formula; symmetry; functional; mean atomic volume [Å³ per atom]; measured
Mg₃₂OTe₃₁; P4̄3m, #215; r2SCAN+rVV10; 32.4; -
lanthanum diselenide (LaSe₂); P2₁/c, #14; HSE06; 26.1; -
ordered In₀.₅Al₀.₅O; Pna2₁, #33; HSE06; 14.8; -
Sc3Ti3N5; P21/m; r2SCAN; 11.3; -
La₁₀Ru₇Rh₃Si₁₀; P4̄m2, #115; r2SCAN; 21.5; -
Rh6Pt3Sn; R-3m; r2SCAN; 14.8; -
BaSc₃₁S₃₂; P4/mmm, #123; r2SCAN; 18.1; -
Ti₅ON₃; R3̄m, #166; r2SCAN; 10.5; -
Sb₂As₂OSe₂S₃; P1̄, #2; r2SCAN+D4; 24.6; -
KBaBi₂Nb₃O₁₂; Cm, #8; r2SCAN; 14.0; -
Na₂BaGeSb₂(PO₄)₆; C2/m, #12; r2SCAN; 13.2; -
Ca₂TaSbO₇; P4̄m2, #115; r2SCAN; 12.8; -
KLi2P; Pmmn; HSE06; 21.6; -
Fe2VSi; Fm-3m; r2SCAN; 11.2; volume = 11.15 Å³/atom (diffraction)
RbTi3N4; R-3m; r2SCAN; 11.6; -
YTi30C31; R-3; r2SCAN; 10.3; -
SrHfPd₂; P4/mmm, #123; r2SCAN; 21.7; -
Cs2(SH)(SeH); P4/m; r2SCAN+rVV10; 26.4; -
molybdenum diphosphide (MoP₂); Pnma, #62; r2SCAN; 16.9; -
ordered Rb₀.₅Li₀.₅Al₄VO₉; P3̄m1, #164; r2SCAN; 11.2; -
Mg₈Nb₇O₂₃(SO₄)N; Pm, #6; r2SCANh; 13.2; -
ordered Cs₀.₅Li₀.₅YGeS₃; R3̄, #148; r2SCAN+rVV10; 27.1; -
CuHgBeAlTe₄; I4̄, #82; r2SCAN; 27.9; -
Mg₂₄CrV₅O₃₀; P1̄, #2; r2SCAN+U; 9.5; -